Compound, Space group, System, Functional, Remark, Result, experiment
TiSi3C4, P3m1, -, GGA-PBE, -, heat of formation -0.17 eV atom⁻¹, -
Al2PAs, R3m, uniaxial strain ∥ [11-20]: +1.5%, GFN1-xTB (tight binding), -, lowest Γ-point phonon frequency excluding acoustic modes (imaginary reported as negative) 65.79 cm^-1, -
MnFeTi2O6, R3, -, GGA-PBEsol, not the ground state, heat of formation -2.34 eV atom⁻¹, -
Au3Cd, Pm-3m, at 3 GPa, AM05, doubtful, average Fermi velocity 11.02 10⁵ m/s, -
Zr3N2O3, Cmc21, -, PET-OMAD-S+D3(BJ) (machine-learned potential), -, cell volume per atom 13.9 Å³/atom, -
In2Ga2P3Sb, Cm, -, DFT-LDA, -, cell volume per atom 24.0 Å³/atom, -
Au, Fm-3m, -, revPBE, -, cell volume per atom 18.3 Å³/atom, "volume 16.88 Å³/atom (293 K, diffraction)"
Hg2Nb2O7, Fd-3m, "+1% biaxial strain in the (001) plane, other dimensions held", HSE06+D3(BJ)-ATM, -, calculated bandgap 2.00 eV, Hg2Nb2O7 (Fd-3m): band gap 1.8 eV (n-type electrode)